Computed values

According to HSE, MoO3 [P63] (+2.4% biaxial strain in the (10-10) plane) has a calculated Eg of 3.5 eV. In experiments on unstrained MoO3 (orthorhombic alpha-MoO3, Pnma), the band gap is 3.2 eV.
According to GGA-PBEsol, Cd4SSe2Te [P3m1] has a lowest ω_opt(Γ) (< 0 if imaginary) of 23.79 1/cm, a direction-averaged lattice contribution to the thermal conductivity at 300 K of 4.054 W/(m K), a κ_lat ⊥ c at 300 K of 4.303 W/(m K) and an average κL at 300 K (isotopically pure) of 4.113 W/(m K).
According to r²SCAN+D3(BJ)-ATM, Zr3B4 [Immm] (on the lattice of Nb3B4) has a density of states within about 0.2 eV of the Fermi energy of 0.387 states/eV per atom.
According to r²SCAN, Ti2Cu3 [C2/m] (on the lattice of Ti2Pd3) has a lowest ω_opt(Γ) (< 0 if imaginary) of 96.75 1/cm.
At the r²SCAN level, Zn4CuGaAs [P4/mmm] shows a mean atomic volume of 16 Å3/atom.
At the WC level, SrAlO3 [Pm-3m] shows a lowest ω_opt(Γ) (< 0 if imaginary) of 208.6 1/cm.
According to GGA-PBEsol, TiHfCu2Ge4 [P4mm] has a B0 of 132 GPa.
At the r²SCAN level, BaMg2As2 [Fddd] (remark: without LO-TO splitting) shows a top zone-centre optical mode of 321 1/cm.
At the GGA-PBEsol level, CdZn3SeTeS2 [Pmm2] (remark: without LO-TO splitting) shows a top zone-centre optical mode of 304 1/cm.
According to PET-OMAD-S (machine-learned potential), CsKRb2Te2 [P-3m1] has a polycrystalline shear modulus in the Voigt-Reuss-Hill approximation of 6.66 GPa, an aggregate Young's modulus Y (VRH) of 17.22 GPa, a single-crystal elastic constant C11 of 29.82 GPa, a single-crystal elastic constant C12 of 18.14 GPa, a single-crystal elastic constant C13 of 5.05 GPa and a single-crystal elastic constant C33 of 18.02 GPa.
According to HSE, Ba2SrTl2AsP3 [Cm] (remark: doubtful) has a calculated smallest direct gap of 0.543 eV.
According to HSE, α-TiPt (+4.5% uniaxial strain along [001], other dimensions held) has a density of states within about 0.2 eV of the Fermi energy of 0.714 states/eV per atom, a Fermi velocity averaged over the Fermi surface of 4.317 10⁵ m/s, a strain energy of 30.48 meV per atom and a uniaxial stress (+ tensile, − compressive) of 13.04 GPa.
At the GGA-PBEsol level, Zr2NiAl8 [P4/mmm] shows a lowest ω_opt(Γ) (< 0 if imaginary) of 114.4 1/cm, a phonon resistivity ρph perpendicular to c at T = 300 K of 19.23 μΩ·cm, a c-axis electron-phonon resistivity at 300 K of 31.84 μΩ·cm, an EPC constant λ of 0.390 and a mean free path of electrons at 300 K of 7.018 nm.
According to r²SCAN, Ta2WIr [Fm-3m] has a ρ_calc of 18.70 g cm⁻³, an avg. NN distance rNN of 2.771 Å, a lattice parameter along the a axis of 6.400 Å and an Ir-site bond length averaged over the 8 nearest neighbours of 2.771 Å.
At the HSE level, MgRuSi2O6 [C2/m] shows a calculated smallest direct gap of 3.047 eV and a harmonic mean of the directional hole effective masses of 2.328 m0.
At the SevenNet-0 (machine-learned potential) level, SrMg2P2O8 [R-3] (remark: without LO-TO splitting) shows a top zone-centre optical mode of 1139 1/cm.
At the r²SCAN+D3(BJ)-ATM+SOC level, ScBS3 [C2/m] shows a harmonic mean of the directional hole effective masses of 0.758 m0.
At the SCAN+rVV10 level, MoAl5 [P6322] shows a density of states within about 0.4 eV of the Fermi energy of 0.189 states/eV per atom.
According to GGA-PBEsol, InAl4P5 [I-4] has a mean atomic volume of 21 Å3/atom.
According to HSE, Ba3Sn2O7 [Cmmm] (+2% biaxial strain in the (001) plane, other dimensions held) has a calculated Eg of 3.3 eV.
According to HSE, CaCdMgSi2 [I-4m2] has an E_f of -0.2 eV per atom.
According to GGA-PBEsol, W2ZnO4 [Fd-3m] (-2.25% biaxial strain in the (111) plane) has a lowest ω_opt(Γ) (< 0 if imaginary) of -369.1 1/cm.
According to r²SCAN+SOC, Co2RhNi3Mg6 [Immm] (-2% biaxial strain in the (001) plane) has a density of states within about 0.4 eV of the Fermi energy of 0.616 states/eV per atom, a strain energy of 8.394 meV per atom and an average of the two in-plane principal stresses (tension taken as positive) of -5.137 GPa.
At the MS1 level, ScCo2Sn [Fm-3m] shows a mean atomic volume of 15 Å3/atom. Experimentally, ScCo2Sn (Fm-3m) has a volume of 14.81 Å³/atom (diffraction).
At the PET-OMAD-S (machine-learned potential) level, HgMg3S4 [P-4m2] shows an E_f of -1.1 eV per atom.
According to r²SCAN+rVV10, RbScGeCl6 [P312] (-2.25% biaxial strain in the (10-10) plane) has a mean atomic volume of 30 Å3/atom.
At the GGA-PBEsol level, ordered Hf0.25Ti0.75O2 [Pm] shows a lowest ω_opt(Γ) (< 0 if imaginary) of 25.85 1/cm, a relative permittivity εr (electronic contribution, averaged over directions) of 3.958 and a directionally averaged long-wavelength refractive index of 1.989.
According to WC, Mg2TeSe [P4/nmm] (2 + 2 superlattice) has a harmonic mean of the directional hole effective masses of 0.490 m0.
At the GGA-PBEsol level, tellurium dioxide (TeO2) [C2] shows a mean atomic volume of 15 Å3/atom. In the lab, TeO2 (P41212) shows a volume of 14.70 Å³/atom (diffraction).
According to HSE, VGeAs [I4mm] has a mean atomic volume of 14 Å3/atom.
At the rVV10+SOC level, NbSnS2Se2 [P-3m1] shows a density of states within about 0.2 eV of the Fermi energy of 0.413 states/eV per atom.
At the HISS+SOC level, Rh2GeSb [Pmc21] shows a density of states within about 0.2 eV of the Fermi energy of 0.109 states/eV per atom.